Simulation summary

Within HSE06 hybrid DFT, Pb2CdSnSe2S2 [Pm] is found to have a theoretical energy gap of 0.0 eV.
Within GW (G0W0 from HSE06), rhombohedral LiIrSi$_{2}$O$_{6}$ [R3, #146] is found to have a theoretical energy gap of 5.5 eV.
Within DFT (PBEsol), Sn2Si4GeC [Pm] (at 6 GPa) is found to have a theoretical energy gap of 0.0 eV.
hexagonal LiGeP [P6$_{3}$mc, #186] was studied in evGW0@r2SCAN, where its theoretical energy gap equals 1.0 eV.
trigonal NiRuF$_{6}$ [P312, #149] was studied in DFT-LDA, where its theoretical energy gap equals 0.0 eV.
hexagonal Xe [P6$_{3}$/mmc, #194] (at 4 GPa) was studied in HISS, where its theoretical energy gap equals 8.1 eV. In the lab, Xe (solid, Fm-3m) at ambient pressure shows a band gap of 9.3 eV (55 K).
C14H4S12 [P21] (-2.4% uniaxial strain along [100], other dimensions held) was studied in r2SCAN+D3(BJ) (remark: doubtful: the cell isn't fully relaxed), where its theoretical energy gap equals 1.3 eV.
Within r2SCAN meta-GGA, rhombohedral PtIr$_{2}$Ge$_{4}$ [R$\bar{3}$m, #166] is found to have a theoretical energy gap of 0.0 eV.
monoclinic TiSn$_{2}$PtSe$_{8}$ [P2/m, #10] (on the lattice of ZrSn2PtSe8) was studied in rev-vdW-DF2, where its theoretical energy gap equals 0.0 eV.
B2 RuAl [Pm-3m] (+4.5% shear strain between [001] and [110]) was studied in HISS, where its theoretical energy gap equals 0.0 eV. Experiment gives unstrained RuAl (Pm-3m) a band gap of 0 eV (metallic, no gap).
Within HSE06 hybrid DFT, rhombohedral In$_{7}$Te$_{10}$ [R32, #155] is found to have a theoretical energy gap of 1.8 eV.
Within GW (G0W0 from r2SCAN), cubic CaGeBr$_{6}$ [Fm$\bar{3}$m, #225] is found to have a theoretical energy gap of 2.1 eV.
Within TM, rhombohedral Al [R$\bar{3}$m, #166] (at 5 GPa) is found to have a theoretical energy gap of 0.0 eV. In the lab, Al (Fm-3m) at ambient pressure shows a band gap of 0 eV (a metal, no gap).
Within r2SCAN meta-GGA, tetragonal W$_{2}$RuAg [P4/mmm, #123] is found to have a theoretical energy gap of 0.0 eV.
Within HSEsol, trigonal Ni$_{2}$Ga$_{2}$Se$_{5}$ [P$\bar{3}$m1, #164] is found to have a theoretical energy gap of 0.0 eV.
Ta3In2S6 [R32] was studied in HSE06 hybrid DFT (remark: doubtful: it relaxed to a cell whose proportions differ from the given one's by over 8%), where its theoretical energy gap equals 0.0 eV.